Calculated properties

Rb4SnO4 (P-1) was studied in DFT-PBE, where its computed band-gap energy equals 2.18 eV. Within DFT-r2SCAN, HgMgSiS4 (I-4) is found to have a mass per unit volume of 3.74 g/cm^3. PbK4O3 (P-1) was studied in DFT-PBEsol, where its formation energy equals -1.23 eV/atom. Within DFT-r2SCAN, PdMnLa2O6 (P21/c) is found to have an average volume per atom of 12.5 Å³/atom. Mg3Ag2S4 (I222) was studied in DFT-PBE, where its magnetization M equals 0.00 μB per atom. Within DFT-PBE, Fe3Ti3Si2B (P-62m) is found to have a shear modulus of 125 GPa and an elastic modulus of 308 GPa. Within DFT-HSE06, Ba2MgB2O6 (R-3m) is found to have a computed minimum direct band gap of 6.55 eV, a mass per unit volume of 5.03 g/cm^3 and an energy relative to competing phases of -14 meV atom⁻¹. Within DFT-r2SCAN, CrYSe3 (Pnma) is found to have a highest magnetic moment on any atom of 2.91 μB, a Js of 0.32 T and a FM stabilisation energy against the most favourable competing order of 8 meV per magnetic atom. Within DFT-HSE06, AgTlF2 (Fm-3m) is found to have a formation energy of -1.29 eV/atom. ZnCdK4S4 (I222) was studied in G0W0@r2SCAN, where its computed smallest vertical QP gap minus fundamental QP gap (G₀W₀ without e–h interaction) equals 0.00 eV. NaFe11O16 (C2) was studied in r2SCAN+U, where its average volume per atom equals 11.0 Å³/atom. Mo2(OH)Cl5 (Pm) was studied in HSE06+D3, where its average volume per atom equals 20.6 Å³/atom. Within r2SCAN+rVV10, Pb2K3Cl8 (P-1) (remark: the magnetic order is undecided) is found to have a highest magnetic moment on any atom of 0.18 μB, a Js of 0.00 T and a FM stabilisation energy against the most favourable competing order of -1 meV per magnetic atom. Within DFT-HSE06, silver aluminum disulfide (R-3m) is found to have a computed band-gap energy of 1.92 eV. As measured, AgAlS2 (I-42d) has a band gap of 3.13 eV (single crystal, room-temperature gap). beryllium telluride (P-3m1) was studied in DFT-HSE06, where its computed band-gap energy equals 2.65 eV. When BeTe (zinc blende, F-43m) is measured, the band gap is 2.8 eV (300 K, indirect, optical reflection). kyawthuite (BiSbO4) (C2/c) was studied in DFT-r2SCAN, where its shear modulus equals 64.3 GPa and its elastic modulus equals 159 GPa. Within DFT-PBE, sodium thioantimonate (I-42m) is found to have a shear modulus of 6 GPa and an elastic modulus of 18 GPa. Within r2SCAN+rVV10, Li2SiTeO6 (R3) is found to have a magnetization M of 0.00 μB per atom. Rb2AgFeF6 (Fm-3m) was studied in r2SCAN+U, where its mass per unit volume equals 4.58 g/cm^3 and its energy relative to competing phases equals -15 meV atom⁻¹. Within DFT-r2SCAN, Bi2Pb5Pd (I4/m) is found to have a magnetization M of 0.00 μB per atom. Within DFT-r2SCAN, AgHgAuS2 (P21) is found to have a formation energy of -0.15 eV/atom. LuNaCs2Cl6 (P-3m1) was studied in r2SCAN+rVV10, where its computed band-gap energy equals 5.82 eV. Within r2SCAN+rVV10, ReAlCl8 (Cmcm) (remark: the magnetic order is undecided) is found to have a magnetization M of 0.20 μB per atom. Ir3La (R-3m) (non-spin-polarized) was studied in DFT-PBE, where its bulk elastic modulus equals 185 GPa.